First-principles data

## ζ-V4C3
r²SCAN results
volume: 9.7 Å³ per atom

## CuCo [Pmma]
r²SCAN results
volume: 11.2 Å³ per atom

## InHgPdPt [No. 47]
r²SCAN results
volume: 17.6 Å³ per atom

## CrAs2 [No. 205]
OFR2 results
volume: 18.2 Å³ per atom

## Zn3Pb2Mg2S7 [No. 8]
r²SCAN results
volume: 23.7 Å³ per atom

## Ba2AlTaO6 [Fm-3m]
MACE-MPA-0+D3(BJ) (machine-learned potential) results
volume: 12.8 Å³ per atom

## H4Hg2N2BrCl [Pmm2], +1.2% biaxial strain in the (001) plane
GGA-PBEsol results
volume: 15.7 Å³ per atom

## Zn3MgSr4 [No. 141]
PET-OMAD-S (machine-learned potential) results
volume: 29.5 Å³ per atom

## V10Fe [C2/m]
r²SCAN+rVV10 results
volume: 12.8 Å³ per atom

## Al4Cr [No. 87]
HSE results
volume: 14.3 Å³ per atom

## ZnSb2O6 [No. 12], at 5 GPa
GGA-PBEsol results
volume: 11.7 Å³ per atom
observed: ZnSb2O6 (P42/mnm) at ambient pressure: volume = 11.19 Å³/atom (diffraction)

## SnCd2Pb2Se5 [No. 166], R-3m order with 25% unlike pairs
r²SCAN results
volume: 26.3 Å³ per atom

## C12H24N2Se2 [No. 2]
HSE06+D3 results
volume: 9.3 Å³ per atom

## Ga5Mn2 [No. 127], -4.5% biaxial strain in the (001) plane
PET-OMat-S (machine-learned potential) results
volume: 13.7 Å³ per atom
observed: unstrained Ga5Mn2 (P4/mbm): volume = 15.19 Å³/atom (293 K, diffraction)

## Al3Se2S [No. 15]
GGA-PBEsol results
volume: 18.8 Å³ per atom

## C4H6N6O3 [No. 15], at 3 GPa
r²SCAN+D3(BJ)-ATM results
volume: 8.2 Å³ per atom
observed: C4H6N6O3 (C2/c) at ambient pressure: volume = 9.76 Å³/atom (100 K, diffraction)

## La2Cs2TeSe3 [No. 156], +2% biaxial strain in the (11-20) plane
HSE results
volume: 38.9 Å³ per atom

## Ga5CoU [No. 123], +0.5% biaxial strain in the (001) plane
LDA results
volume: 16.1 Å³ per atom
observed: unstrained Ga5CoU (P4/mmm): volume = 17.24 Å³/atom (diffraction)

## AlNiTi6 [No. 200], -0.5% biaxial strain in the (001) plane
MEAM (force field) results
volume: 16.1 Å³ per atom

## AsPTe2S4 [No. 1]
GGA-PBEsol results
volume: 28.1 Å³ per atom

## Mg5ZnSe3Te3 [P3m1], +1.5% biaxial strain in the (11-20) plane
BLYP results
volume: 32.0 Å³ per atom

## PtVHf2 [No. 123]
BEEF-vdW results
volume: 18.0 Å³ per atom

## HfTlAg3S4 [No. 215]
HSE results
volume: 27.8 Å³ per atom

## Si2GeC3 [No. 8]
PET-OMat-S (machine-learned potential) results
volume: 11.0 Å³ per atom

## C20H8N2S4 [No. 14]
r²SCAN+D3(BJ) results
volume: 11.5 Å³ per atom
observed: volume = 11.75 Å³/atom (173 K, diffraction)

## Ti6In6P2N [C2/m]
PET-OMat-S (machine-learned potential) results
volume: 19.4 Å³ per atom

## Ni2La3N6 [No. 139]
GGA-PBEsol results
volume: 12.9 Å³ per atom

## CoNi3 [No. 194], -2.4% biaxial strain in the (0001) plane
EAM (force field) results
volume: 10.6 Å³ per atom

## Al4CaBaO8 [No. 6]
GGA-PBEsol results
volume: 11.3 Å³ per atom

## GaNi9Sc2 [No. 123], -2.4% biaxial strain in the (001) plane
HSE results
remark: doubtful: the cells may be in different spin or electronic states, so their differences needn't come from the stated change
volume: 11.9 Å³ per atom

## Ga3InN2As2 [No. 160], at 8 GPa
WC results
volume: 16.7 Å³ per atom

## GaInSSe [No. 31], +1% biaxial strain in the (001) plane
LDA results
remark: doubtful: it relaxed to a cell whose proportions differ from the given one's by over 8%
volume: 22.4 Å³ per atom